## NaMgBO3 [C2/c]
GGA-PBEsol results
Voigt–Reuss–Hill shear modulus: 33.66 GPa
VRH Young's modulus: 90.77 GPa
polycrystalline Poisson's ratio ν (Hill average): 0.348
isotropic aggregate V$_P$: 7.014 km s⁻¹
shear sound speed (polycrystalline): 3.383 km s⁻¹

## η-Fe$_5$Si$_3$, -1% (0001) biaxial strain
RPBE results
net magnetic moment μ: 1.00 μB per atom
experiment: unstrained Fe5Si3 (D8_8 (Mn5Si3 type), P63/mcm): saturation moment per atom 0.606 μB (0 K)

## CdZn2In2O6 [R3m]
r²SCAN results
electron effective mass: 0.16 mₑ

## NiWMo$_2$ [Cmm2], -0.8% [100] uniaxial strain
PET-OMAD-S (machine-learned potential) results
mean atomic volume: 14.2 A^3/atom

## MoSTe [R3m]
DFT-LDA results
formation energy: -0.70 eV/atom

## Ga$_3$Al$_2$As$_3$Bi$_2$ [R3m]
MACE-MPA-0 (machine-learned potential) results
bulk modulus B$_0$: 47 GPa

## CPb$_3$ [P-4m2]
GGA-PBE results
DOS near E$_F$ (about ±0.2 eV): 0.552 states/eV per atom

## Cd$_6$S$_3$Se$_2$Te [P3m1]
TASK results
electron effective mass: 0.18 mₑ

## LiBiO$_2$ [P4mm], +4.5% (100) biaxial strain
DFT-LDA results
theoretical band gap E$_g$: 1.36 eV

## PtRu$_5$ [Pmmm]
PET-OMat-S (machine-learned potential) results
remark: without LO-TO splitting
ω$_{max}$(Γ): 219 1/cm

## SnGeSi2O8 [Pm], -1% biaxial strain in the (001) plane
GGA-PBEsol results
mean atomic volume: 9.2 A^3/atom

## Ga$_2$InBAs$_4$ [Pm]
PET-OMAD-S (machine-learned potential) results
formation energy: -0.06 eV/atom

## HgS [P6$_3$mc]
DFT-LDA results
mean atomic volume: 24.8 A^3/atom
experiment: HgS (F-43m): volume 25.05 Å³/atom (diffraction)

## Ge3N4 [I-43d]
PET-MAD-S 1.6 (machine-learned potential) results
mean atomic volume: 11.2 A^3/atom

## ordered W$_{0.5}$Mo$_{0.5}$N [P6$_3$/mmc], +1.5% (0001) biaxial strain
r²SCAN results
remark: without LO-TO splitting
ω$_{max}$(Γ): 556 1/cm

## AlB$_3$N$_4$ [C2/m], P = 6 GPa
r2SCAN+D3(BJ) results
lattice parameter along the a axis: 24.15 angstrom
cell parameter along the b axis: 2.581 angstrom
c-axis length: 4.430 angstrom
ρ: 2.778 g/cm³
mean nearest-neighbour distance: 1.486 angstrom
smallest first-neighbour distance of boron: 1.366 angstrom

## Mg$_2$AsCl [P3m1], +2.4% equibiaxial strain in (0001), other strain components zero
GGA-PBEsol results
strain-induced change in total energy: 8.987 meV atom⁻¹
average in-plane stress (σ$_{xx}$ + σ$_{yy}$)/2 (tensile > 0): 2.517 GPa

## ordered W$_{0.2}$Mo$_{0.8}$ [Fmmm]
rev-vdW-DF2 results
DOS near E$_F$ (about ±0.2 eV): 0.595 states/eV per atom

## BiSbPI [P3m1]
GGA-PBE results
DOS near E$_F$ (about ±0.4 eV): 0.395 states/eV per atom

## AgI [F-43m], starting from the zincblende phase
GFN1-xTB (tight binding) results
E − E(P4/nmm): -197.8 meV atom⁻¹

## Ag$_3$In$_2$Sn [P4/mmm], +1.5% [100] uniaxial strain
DFT-LDA results
remark: doubtful
strain-induced change in total energy: 0.593 meV atom⁻¹

## CrTaN2 [R-3m]
HSE results
theoretical band gap E$_g$: 0.00 eV

## PbFI, sheet
SevenNet-l3i5 (machine-learned potential) results
lowest q = 0 optical phonon frequency ν$_{opt}$ (minus sign if imaginary): 36.85 1/cm

## ScYO3 [R3c]
mBJ results
electron effective mass: 2.18 mₑ

## NiWO$_4$ [P2/c], ferromagnetic order
DFT-LDA results
theoretical band gap E$_g$: 0.21 eV
experiment: NiWO4 (P2/c): optical gap 3.0 eV (from a Tauc plot that assumes an indirect gap, at room temperature, by optical absorption, on a platelet of compacted powder)

## rutile-type ZrO2 [P42/mnm], -1.5% biaxial strain in the (001) plane
GGA-PBEsol results
lowest q = 0 optical phonon frequency ν$_{opt}$ (minus sign if imaginary): 80.86 1/cm
average ε$_∞$: 5.179
long-wavelength index of refraction (isotropic average): 2.276
birefringence (n$_e$ − n$_o$): 0.136
experiment: unstrained ZrO2 (baddeleyite, P21/c): size of the birefringence 0.07 (greatest minus least index); unstrained ZrO2 (phase not stated): electronic permittivity 4.8 (refractive index squared), refractive index 2.14 (at 760 nm)

## Cu$_3$TeS$_3$Cl [R3m], +0.5% (11-20) biaxial strain
PW91 results
remark: doubtful
hole conductivity effective mass (directional harmonic mean): 0.944 mₑ

## ordered AgIn$_{0.5}$Ga$_{0.5}$O$_2$ [P2/m]
MACE-MPA-0 (machine-learned potential) results
mean atomic volume: 14.0 A^3/atom

## hexagonal delafossite CuScO$_2$, -3% equibiaxial strain in (0001), other strain components zero
GLLB-SC results
theoretical smallest valence-to-conduction band gap at the same k-point: 4.755 eV
experiment: unstrained CuScO2 (3-layer polytype, R-3m): optical gap 3.88 eV (powder, UV-vis absorption spectra)

## CaHfRu$_4$Ge$_4$ [C2/m], +1.2% [001]/[010] shear strain
GGA-PBE results
theoretical band gap E$_g$: 0.00 eV

## ordered MgS$_{0.5}$Se$_{0.5}$ [R3m]
CHGNet 0.3.0+D3(BJ) (machine-learned potential) results
second-order elastic constant C$_{44}$: 3.84 GPa
polycrystalline Poisson's ratio ν (Hill average): 0.446
isotropic aggregate V$_P$: 4.279 km s⁻¹
shear sound speed (polycrystalline): 1.335 km s⁻¹
θ$_D$ from the mean sound velocity: 157.0 K

## Ca2SnGeF8 [P4mm], on the lattice of Sr2SnGeF8
MS2 results
electron effective mass: 0.81 mₑ